DFT (r2SCAN) run on Y4BiTe3 (space group I4/mmm), (100) surface, 12.2 Å film finished: surface energy = 0.39 J/m^2
r2SCAN+rVV10 run on monoclinic Fe3Ge2 (space group No. 12), Os on the Fe site (OsFe), 1 in 18 finished: density of states within about 0.4 eV of the Fermi energy = 0.464 states/eV per atom, near-EF spin polarization = -13.35 %, net spin magnetization integrated over the cell = 39.05 μB, maximum local spin moment = 2.534 μB
SevenNet-0 (machine-learned potential) run on monoclinic CdZnGe2O6 (space group No. 15), (001)-oriented surface, 10.6 Å film finished: surface energy = 0.90 J/m^2
DFT (r2SCAN) run on trigonal CsCaSbCl6 (space group No. 149), Pb on the Sb site (PbSb), 25% Pb finished: net spin magnetization integrated over the cell = 1 μB, maximum local spin moment = 0.213 μB
WC run on tetragonal MgYScPd3 (space group No. 139) finished: density of states within about 0.4 eV of the Fermi energy = 0.513 states/eV per atom, mixing energy relative to MgSc2Pd3 and MgY2Pd3 in the P4/mmm structure = 18.22 meV atom⁻¹
hybrid DFT (HSE06) run on monoclinic YSc2Hf3N6 (space group No. 12), (010)-oriented surface, 14.4 Å film finished: calculated energy band gap = 0.00 eV
HSE03 run on tetragonal MgMoO4 (space group No. 125) finished: calculated energy band gap = 3.31 eV [expt.: MgMoO4 (C2/m): optical gap 4.97 eV (the energy at which the edge's Urbach tails converge, from 100 to 500 K, by optical absorption, on a single crystal)]
DFT (PBEsol) run on Hf8Si (space group I4/mmm), Ti substituting for Hf (next to 10 Hf and 2 Si), 1 in 24 finished: substitution energy E_sub = 0.04 eV
hybrid DFT (HSE06) run on monoclinic Ag4SiSe4 (space group No. 8), (010)-oriented surface, 13.2 Å film finished: calculated energy band gap = 0.49 eV
hybrid DFT (HSE06) run on cubic LiNi2Si (space group No. 225), (110)-oriented surface, 5.8 Å film (remark: doubtful: it includes the strain energy of another functional's geometry) finished: surface energy = 1.35 J/m^2
DFT (r2SCAN) run on tetragonal BaCa (space group No. 129), (100)-oriented surface, 11.7 Å film finished: density of states within about 0.2 eV of the Fermi energy = 1.323 states/eV per atom
DFT-LDA run on Ti4AlC2S (space group P-6m2), (11-20) surface, 6.2 Å film finished: work function = 3.74 eV
DFT (PBEsol) run on tetragonal MgLaZnIn2 (space group No. 119), neutral Mg-site vacancy (VMg), 25-atom cell, from the pure elements finished: ΔEf = 0.35 eV
DFT (r2SCAN) run on rhombohedral AgZn2Ga (space group No. 160), (11-20)-oriented surface, 7.3 Å film (remark: doubtful: it includes the strain energy of another functional's geometry) finished: surface energy = 0.76 J/m^2
DFT (PBEsol) run on rhombohedral Ta6Ru7 (space group No. 166), (10-11)-oriented surface, 4.4 Å film finished: calculated energy band gap = 0.00 eV
DFT (r2SCAN) run on monoclinic Hg2Zn3Se3Te2 (space group No. 8), (010)-oriented surface, 8.5 Å film finished: IP = 5.57 eV
rev-vdW-DF2 run on orthorhombic Ta2Pd (space group No. 69), (110)-oriented surface, 13.8 Å film finished: calculated energy band gap = 0.00 eV
hybrid DFT (HSE06) run on orthorhombic Pb8Se3Te5 (space group No. 25), neutral Se-site vacancy (VSe) (site 3 of 3), 32-atom cell, from the pure elements (remark: doubtful: it includes the strain energy of another functional's geometry) finished: ΔEf = 2.50 eV
r2SCAN+rVV10 run on rhombohedral VMoF6 (space group No. 148), neutral Mo on the vanadium site (Mo_V), 32-atom cell, from the pure elements finished: ΔEf = 2.99 eV
hybrid DFT (HSE06) run on monoclinic RuBiAs (space group No. 14), (010)-oriented surface, 12.9 Å film finished: calculated energy band gap = 0.00 eV
HSE06+D3 run on Hf3Zr2Se10 (space group C2/m), sheet, 2 layers finished: calculated direct gap Eg,dir = 1.190 eV
DFT (PBEsol) run on InBr2 (space group Pnna), (001) surface, 10.3 Å film finished: IP = 6.30 eV
hybrid DFT (HSE06) run on Sr2V2O7, (110) film, about 12 Å thick (on the ordered crystal's own axes) finished: conduction band minimum below the vacuum level = 2.21 eV
DFT (r2SCAN) run on Nb4Mn3Fe (space group Pmmm) finished: a-axis length = 3.056 angstrom, lattice parameter b = 4.331 angstrom, cell parameter along the c axis = 8.629 angstrom
DFT-LDA run on tetragonal Ag2CuSnTe4 (space group No. 121), (100)-oriented surface, 9.2 Å film finished: density of states within about 0.2 eV of the Fermi energy = 0.477 states/eV per atom
DFT (PBEsol) run on rutile SnO2 (space group No. 136), Ta on the Sn site (TaSn), 1 in 8 finished: substitution energy E_sub = -2.99 eV
DFT (r2SCAN) run on hexagonal KLuO2 (space group No. 194), neutral K self-interstitial (K_i), 32-atom cell, from the pure elements finished: ΔEf = 6.18 eV
BEEF-vdW run on monoclinic Fe2Pd6CuAg (space group No. 8) finished: net magnetization = 0.73 μB per atom
DFT (r2SCAN) run on fluorite-type PtIn2, (311)-oriented surface, 9.6 Å film finished: density of states within about 0.2 eV of the Fermi energy = 0.519 states/eV per atom
N12-SX run on tetragonal Cs2TeCl4Br2 (space group No. 139) finished: calculated direct gap Eg,dir = 3.400 eV
PBEsol+SOC run on MoRu2, slab model of the (0001) surface, about 13 Å thick, with Co for the outermost Ru finished: density of states within about 0.2 eV of the Fermi energy = 1.131 states/eV per atom, maximum local spin moment = 0.794 μB, largest magnitude of the atomic orbital moment μL = 0.060 μB
HISS run on rhombohedral Cu2SnCl6 (space group No. 146), two-dimensional structure, 1 layer finished: conduction band minimum below the vacuum level = 4.45 eV